Calculated properties

formula & symmetry & system & lab value & theory & average volume per atom [Å³ per atom] \\
\hline
La$_2$Zr$_2$O$_7$ & Fd-3m, #227 & -2% biaxial strain in the (001) plane & unstrained La2Zr2O7 (Fd-3m): volume = 14.26 Å³/atom (diffraction) & DFT-r2SCAN & 14.0 \\
CBrN & R3m, #160 & - & - & PET-MAD-S 1.6+D3(BJ) (machine-learned potential) & 21.8 \\